seligmannite (PbCuAsS3), on the r2SCAN structure by DD-RSH-CAM with spin-orbit coupling -> calculated VBM–CBM gap 1.5 eV [measured: band gap 1.31 eV (orthorhombic)]
Na2SO3 [P-3] by BEEF-vdW -> formation energy per atom -1.7 eV per atom [measured: formation enthalpy -1100.8 kJ/mol (298 K)]
tetragonal CoTa2O6 (cobalt tantalate) [P42/mnm, no. 136] by r²SCAN+D4 -> volume 11 Å³/atom [measured: volume 11.43 Å³/atom (diffraction)]
EuIG (europium iron garnet) by B3LYP -> lattice parameter a 12.593 angstrom [measured: a = 12.52 Å (garnet, 298 K)]
millerite (nickel(II) sulfide) [R3m, no. 160] by r²SCAN-L -> lattice parameter a 9.571 angstrom, c-axis lattice parameter 3.147 angstrom [measured: a = 9.616, c = 3.152 Å (millerite)]
Ta2AlC MAX phase [P63/mmc] by AM05 (remark: the same as without the splitting, since it is a metal in AM05) -> NAC-corrected ω_max at Γ 687 cm⁻¹
Ce2O3 [P-3m1], on the r2SCAN+U structure by HISS -> calculated E_g^dir 4.20 eV [measured: band gap 2.4 eV]
MnGeAs2 [I-42d] by PBE0 -> volume 24 Å³/atom
cubic Li2O (lithium oxide) [Fm-3m, no. 225] by GGA-PBE -> formation energy per atom -1.8 eV per atom [measured: formation enthalpy -599 kJ/mol (298 K)]
face-centered cubic aluminum by RPBE -> shear modulus of a randomly oriented polycrystal 29.1 GPa, effective isotropic Young modulus Y 77.5 GPa, effective isotropic Poisson ratio 0.330, C11 110 GPa, C12 59.4 GPa, C13 59.4 GPa [measured: shear modulus 26 GPa (typical value), Young's modulus 69 GPa (293 K), Poisson's ratio 0.34 (face-centered cubic), C11 106.75 GPa (single crystal, 298 K), C12 60.41 GPa (single crystal, 298 K)]
cubic FeV2O4 by GGA-PBE -> C33 227 GPa, C44 51.1 GPa, C66 51.1 GPa
tetragonal BaNd2CuO5 [P4/mbm, no. 127] by r²SCAN, with HSE06's ε∞ -> static k value 21 [measured: static permittivity 22.1 (ceramic, microwave frequency)]